Simulation summary

Pb2SnHgTe4 (Imm2, orthorhombic) by DFT-r2SCAN (remark: doubtful: it includes the strain energy of another functional's geometry) -> heat of formation -0.30 eV atom⁻¹
ScPb2TaO6 (Pmm2, orthorhombic) by r²SCAN+rVV10 (remark: doubtful: it includes the strain energy of another functional's geometry) -> heat of formation -2.66 eV atom⁻¹
TiCu (R-3m, rhombohedral) by MACE-MPA-0 (machine-learned potential) -> heat of formation 0.09 eV atom⁻¹; vs experimental value: TiCu (P4/nmm): formation enthalpy = -22.2 kJ/mol (powder, calorimetry)
TiSiSb2O (Cm, monoclinic) by DFT-PBEsol -> heat of formation -0.72 eV atom⁻¹
MgCd2Zn2Te5 (C2/m, monoclinic) by DFT-PBE -> heat of formation -0.32 eV atom⁻¹
Ge7Si5 (Cm, monoclinic) by rev-vdW-DF2 (remark: doubtful: it includes the strain energy of another functional's geometry) -> heat of formation 0.03 eV atom⁻¹
In2SeS (P-6m2) by PET-OMAD-S+D3(BJ) (machine-learned potential) -> heat of formation -0.50 eV atom⁻¹
Zr3Fe3Ge2Si10 (P2) by DFT-PBE -> heat of formation -0.22 eV atom⁻¹
PtSnWS6 (P3m1, trigonal) by rev-vdW-DF2 -> heat of formation -0.49 eV atom⁻¹
WGeSi (Amm2, orthorhombic) by WC (remark: doubtful: it includes the strain energy of another functional's geometry) -> heat of formation -0.18 eV atom⁻¹
In2GaSb3 (Imm2, orthorhombic) by PET-MAD-S 1.6 (machine-learned potential) -> heat of formation -0.23 eV atom⁻¹
MgHgO2 (Amm2) by MACE-MPA-0 (machine-learned potential) -> heat of formation -1.46 eV atom⁻¹
Ta3VS10 (Pmm2, orthorhombic) by DFT-PBE -> heat of formation -0.53 eV atom⁻¹
copper(I) telluride (Imm2, orthorhombic) by SevenNet-l3i5 (machine-learned potential) -> heat of formation 0.10 eV atom⁻¹; vs experimental value: Cu2Te (phase not stated): formation enthalpy = -10 kcal/mol, or -0.145 eV/atom (298 K)
germanium selenide (F-43m, cubic) by DFT-r2SCAN (remark: doubtful: it includes the strain energy of another functional's geometry) -> heat of formation 0.14 eV atom⁻¹; vs experimental value: GeSe (Pnma): formation enthalpy = -50.3 kJ/mol, or -0.26066 eV/atom (298.15 K)
CuNiF3 (R-3c) by PBE+U -> heat of formation -1.80 eV atom⁻¹